Calculated properties

We ran vdW-DF-C09 on MoReS2Te2 in Imm2, orthorhombic and found that its calculated VBM–CBM gap is 0.0 eV. We ran GGA-PBEsol on SnWO5 in Pm, monoclinic (uniaxial strain ε = -2.4% along [001]) and found that its calculated VBM–CBM gap is 0.5 eV. When ordered Sc0.75Ga0.25N in R-3m, rhombohedral (biaxial ε_∥ = -1.2%, (0001) plane) is calculated with LDA (VWN), the calculated VBM–CBM gap is 0.4 eV. When Si2GeO6 in C222, orthorhombic is calculated with HSE06, the calculated VBM–CBM gap is 6.6 eV. When Nb3VC2 in P3m1, trigonal ([1-100], [11-20] shear strain component = +1.5%) is calculated with HSE06, the calculated VBM–CBM gap is 0.0 eV. We ran GGA-PBEsol on β-Sn3N4 in P63/m (-0.75% uniaxial strain along [11-20]) and found that its calculated VBM–CBM gap is 0.0 eV. When unstrained Sn3N4 (Fd-3m) is measured, the band gap is 1.6 eV (powder, soft X-ray absorption and emission spectroscopy). We ran HSE06 on LiGaMo2O8 in P-1, triclinic (biaxial ε_∥ = -3.6%, (010) plane) and found that its calculated VBM–CBM gap is 4.6 eV. When Ag3Cu3SnSb in Pmm2, orthorhombic (biaxially strained by +2% in the (001) plane, cell otherwise fixed) is calculated with GGA-PBE, the calculated VBM–CBM gap is 0.0 eV. When Zn6STe5 in P-4m2 is calculated with GGA-PBEsol, the calculated VBM–CBM gap is 1.1 eV. We ran GGA-PBE on CsTlCl3 in Fm-3m, cubic (uniaxial strain ε = -1% along [111]) and found that its calculated VBM–CBM gap is 1.0 eV. Experimentally, unstrained CsTlCl3 (perovskite) has an optical gap of 2.5 eV (approximate value). When cubic perovskite PbSnO3 is calculated with GGA-PBEsol, the calculated VBM–CBM gap is 1.3 eV. When PbSnO3 (Fd-3m) is measured, the band gap is 2.8 eV (powder, UV-vis diffuse reflectance). When RbAuO2 in Cmcm is calculated with mBJ, the calculated VBM–CBM gap is 2.8 eV. We ran r²SCAN on ordered Ge0.875Si0.125 in P3m1, trigonal (biaxially strained by +3% in the (0001) plane, cell otherwise fixed) and found that its calculated VBM–CBM gap is 0.0 eV. When TlYS2 in R-3m, rhombohedral is calculated with AM05, the calculated VBM–CBM gap is 1.5 eV. When CoPt2Ni in Cmmm, orthorhombic (biaxial ε_∥ = +2%, (010) plane) is calculated with GGA-PBE, the calculated VBM–CBM gap is 0.0 eV. When ideal beta-cristobalite GeO2 in Fd-3m (on the lattice of TiO2) is calculated with GW (G0W0 from LDA), the calculated VBM–CBM gap is 3.4 eV. In the lab, unstrained GeO2 (rutile, P42/mnm) shows a band gap of 4.68 eV (10 K, optical absorption).